At the DFT-r2SCAN level, KLaSn2O6 (Fm-3m, no. 225) shows an electron effective mass of 0.23 m_e.

Experimentally, PbO (P4/nmm) has a density of 9.3 g/cm³ (litharge (tetragonal)) and a = 3.98, c = 5.02 Å (tetragonal). According to rev-vdW-DF2, tetragonal lead monoxide has a D_calc of 9.046 g cm⁻³, a mean nearest-neighbour distance of 2.341 Å, an a-axis lattice constant of 4.033 Å, a lattice constant c of 5.039 Å and an average distance from the Pb site to its 4 nearest neighbors of 2.341 Å.

At the DFT-PBEsol level, TaNb5N6 (Pmm2) (+1% biaxial strain in the (100) plane) shows an a-axis lattice constant of 2.912 Å, a unit-cell edge length b of 8.653 Å, a lattice constant c of 5.118 Å, a D_calc of 9.391 g cm⁻³, a mean nearest-neighbour distance of 2.220 Å and a distance from tantalum to the closest atom in its first coordination shell of 2.217 Å.

At the LAK level, W (Im-3m) shows a density of states N(E) averaged over approximately EF ± 0.2 eV of 0.351 states/eV per atom and an average electron speed at the Fermi level of 8.825 10⁵ m/s.

According to GFN1-xTB (tight binding), Sn2Ge3 (Cm, no. 8) (+0.75% equibiaxial strain in (001)) has a volume of 27.5 Å³ per atom.

Experimentally, PtSi (Pnma) has a volume of 14.79 Å³/atom (diffraction). At the DFT-PBEsol level, PtSi (platinum silicide) (P4/nmm, no. 129) shows a volume of 14.4 Å³ per atom.

According to LAK, GaAlBN3 (P3m1, no. 156) has a harmonic average of the effective mass of holes over crystal directions of 0.692 m_e.

At the Stillinger-Weber (force field) level, Zn5S4Se (R3m) (+0.5% uniaxial strain along [1-100]) shows an energy difference ΔE with respect to the unstrained lattice of 0.116 meV atom⁻¹ and a uniaxial stress (tension positive) of 0.379 GPa.

According to RPBE+D4, Mg2ZnO3 (P-3m1, no. 164) ([0001] axis strained by -3.6%, remaining dimensions unchanged) has a calculated Eg^dir of 3.527 eV.

At the DFT-PBEsol level, tetragonal BaTiO3 (P4mm) shows an energy relative to the R3m phase of 1.34 meV atom⁻¹.

According to MACE-MPA-0 (machine-learned potential), VTiO3 (Pm-3m, no. 221) (under an applied pressure of 4 GPa) has a volume of 11.3 Å³ per atom.

At the PET-OMAD-S (machine-learned potential) level, WSnSi (Cm, no. 8) shows a lowest zone-center optical phonon frequency (negative if imaginary) of 75.17 1/cm.

According to DFT (LDA), Ge5Sn (I-4m2, no. 119) (remark: doubtful: it includes the strain energy of another functional's geometry) has a formation energy per atom of 0.03 eV per atom.

According to SCAN, Ni3Cu3Sn2 (Pmm2, no. 25) (under an applied pressure of 4 GPa) has a density of states N(E) averaged over approximately EF ± 0.2 eV of 0.504 states/eV per atom.

At the DFT-PBE level, PdCuNiSn (F-43m) shows a density of states N(E) averaged over approximately EF ± 0.2 eV of 0.541 states/eV per atom and an average electron speed at the Fermi level of 6.540 10⁵ m/s.

When ZnO (P63mc) is measured, the volume is 11.90 Å³/atom (293 K, diffraction). According to PBEsol+D3(BJ), wurtzite zinc(II) oxide (P63mc, no. 186) has a volume of 11.6 Å³ per atom.